{"compound": "K2NiF4-type Sr2RuO4", "method": "DFT-r2SCAN", "atomic volume [Å³/atom]": 13.7, "measured": "volume = 13.64 Å³/atom (diffraction)"}
{"compound": "Ru7IrB16", "space_group": "Pmm2", "method": "DFT-r2SCAN", "atomic volume [Å³/atom]": 9.0}
{"compound": "ScZrRe3Al", "space_group": "P6_3mc", "method": "DFT-PBEsol", "atomic volume [Å³/atom]": 16.8}
{"compound": "HfTi2Ir5", "space_group": "Cmmm", "method": "OFR2", "atomic volume [Å³/atom]": 15.1}
{"compound": "GdSb17As6S36", "space_group": "Pm", "method": "r2SCAN+rVV10", "atomic volume [Å³/atom]": 23.9}
{"compound": "ordered Ge0.125Si0.875", "space_group": "P6_3mc", "method": "DFT-r2SCAN", "atomic volume [Å³/atom]": 20.4}
{"compound": "Zr4AsN3", "space_group": "P6_3/mmc", "method": "DFT-r2SCAN", "atomic volume [Å³/atom]": 13.9}
{"compound": "TiSeS", "space_group": "Imma", "method": "DFT-r2SCAN", "atomic volume [Å³/atom]": 21.1}
{"compound": "La4Sb3Te", "space_group": "Pmmm", "method": "r2SCAN+rVV10", "atomic volume [Å³/atom]": 34.5}
{"compound": "GePBr", "space_group": "Pnnm", "method": "DFT-r2SCAN", "atomic volume [Å³/atom]": 27.3}
{"compound": "YbNiGe", "space_group": "Pnma", "method": "DFT-r2SCAN", "atomic volume [Å³/atom]": 17.2}
{"compound": "Ca3BiI3", "space_group": "Pmmm", "method": "r2SCAN+rVV10", "atomic volume [Å³/atom]": 36.9}
{"compound": "NaMg15Hf15MoB64", "space_group": "P6/mmm", "method": "DFT-PBEsol", "atomic volume [Å³/atom]": 9.7}
{"compound": "Co2TaAl", "space_group": "P6_3/mmc", "method": "DFT-r2SCAN", "atomic volume [Å³/atom]": 13.5}
{"compound": "Al5O3N3", "space_group": "Pmm2", "method": "DFT-r2SCAN", "atomic volume [Å³/atom]": 11.3}
{"compound": "TlAg2AlS4", "space_group": "I-4", "method": "r2SCAN+rVV10", "atomic volume [Å³/atom]": 23.0}